Crystal & Space group & System & Functional & Remark & Result & experiment \\
\hline
zinc-blende ZnS & - & uniaxial ε_[111] = +2%, ε$_⊥$ = 0 & DFT (PBEsol) & - & ε(0) 9.2 & unstrained ZnS (β, F-43m): static permittivity 8.6 (300 K) \\
ordered Ba$_{0.5}$Sr$_{0.5}$ZrO$_3$ & No. 65 & - & revPBE & doubtful: it includes the strain energy of another functional's geometry & E − E(Amm2) -0.13 meV/atom & - \\
Al5P4Sb & I-4 & - & RPBE & doubtful & electron effective mass 0.33 m₀ & - \\
CsNbWO$_6$ & No. 74 & +4.5% equibiaxial strain in (100), other strain components zero & DFT (PBEsol) & - & E$_{strain}$ 52.31 meV/atom; mean in-plane stress σ$_∥$ (positive = tensile) 11.44 GPa & - \\
CoCu3 & R-3m & - & MACE-MPA-0 (machine-learned potential) & - & wavenumber of the lowest-lying optical phonon at the Brillouin zone centre (negative if imaginary) 79.35 cm⁻¹ & - \\
ordered Sn$_{0.1}$Si$_{0.4}$Ge$_{0.5}$ & No. 82 & - & r2SCAN meta-GGA & - & a-axis lattice constant 8.929 angstrom; c 5.655 angstrom; density ρ 4.377 g/cm^3; average distance from each atom to its closest neighbor 2.423 angstrom; shortest bond length from Si to its first coordination sphere 2.399 angstrom; maximum first-shell bond length around silicon 2.421 angstrom & - \\
SnSi5C2 & Cm & +3% biaxial strain in the (001) plane & r2SCAN meta-GGA & - & a-axis lattice constant 12.41 angstrom; lattice parameter b 3.662 angstrom; c 6.107 angstrom; density ρ 3.453 g/cm^3; average distance from each atom to its closest neighbor 2.067 angstrom; shortest bond length from Si to its first coordination sphere 1.929 angstrom & - \\
PbZnSe2 & P-6m2 & at 0.5 GPa & DFT-LDA & - & atomic volume 28.3 A^3/atom & - \\
Li2NbBiO6 & R3 & -2.4% uniaxial strain along [1-100] & SevenNet-0 (machine-learned potential) & - & atomic volume 12.3 A^3/atom & - \\
YSc$_2$Ga$_2$N$_5$ & No. 44 & +1.6% [001] uniaxial strain & DFT-LDA & - & hole effective mass (harmonic mean over directions) 0.433 m₀; E$_{strain}$ 2.458 meV/atom; longitudinal stress in uniaxial tension (+) or compression (−) 4.190 GPa & - \\
CuAl$_4$ & No. 166 & - & EAM (force field) & - & c$_{44}$ 29.61 GPa & - \\
Bi$_5$AsSe$_3$Te$_3$ & No. 156 & - & SevenNet-0+D3(BJ) (machine-learned potential) & - & compression modulus 48 GPa & - \\
TiSiTe & - & two-dimensional structure & r2SCAN meta-GGA & - & theoretical E$_{gap}$ 0.00 eV & - \\
Ni3SeO6 & P21/c & - & PBE+U & - & atomic volume 9.9 A^3/atom & - \\
wurtzite GaN & - & -1.5% (11$\bar{2}$0) biaxial strain & MACE-MPA-0+D3(BJ) (machine-learned potential) & - & atomic volume 11.2 A^3/atom & unstrained GaN (P63mc): volume 11.52 Å³/atom (diffraction) \\
ordered Mg$_{0.75}$Zn$_{0.25}$O & No. 221 & 15 GPa & HSE06@PBE & - & theoretical minimum direct band gap 5.943 eV & - \\
IrRh$_2$Al$_3$ & No. 12 & -2.4% (001) biaxial strain & DFT (PBEsol) & - & mean in-plane stress σ$_∥$ (positive = tensile) -11.81 GPa & - \\
ordered Hf$_{0.125}$Zr$_{0.75}$Ti$_{0.125}$N & No. 10 & - & SevenNet-l3i5 (machine-learned potential) & - & polycrystalline shear modulus in the Voigt-Reuss-Hill approximation 122.6 GPa; Young's modulus (Voigt–Reuss–Hill average) 314.8 GPa; Voigt-Reuss-Hill Poisson ratio ν$_{VRH}$ 0.284; longitudinal wave velocity of the polycrystalline aggregate 7.250 km s⁻¹; polycrystalline shear wave velocity 3.984 km s⁻¹; θ$_D$ from elastic constants 579.1 K & - \\
HfTiC & R3m & +0.5% biaxial strain in the (10-10) plane & DFT (PBE) & - & atomic volume 15.0 A^3/atom & - \\
NiAg4 & C2/m & - & DFT-LDA & - & electronic DOS in a window of about ±0.4 eV centered on the Fermi energy 0.510 states/eV per atom & - \\
SnSiO4 & Cc & -0.5% uniaxial strain along [100] & HSE06@PBE & - & theoretical minimum direct band gap 4.621 eV & - \\
Mn$_3$HgOF$_6$ & No. 186 & - & r2SCAN meta-GGA & - & magnetic moment 0.00 μB/atom & - \\
ordered AlP$_{0.75}$As$_{0.25}$ & No. 8 & +2.4% (001) biaxial strain & DFT (PBE) & - & maximum first-shell bond length around phosphorus 2.429 angstrom; lattice strain Δd/d$_0$ of the (001) planes -1.860 % & - \\
Cs$_4$HfSnCl$_{12}$ & No. 166 & - & PET-OMat-S (machine-learned potential) & - & formation energy per atom -1.98 eV per atom & - \\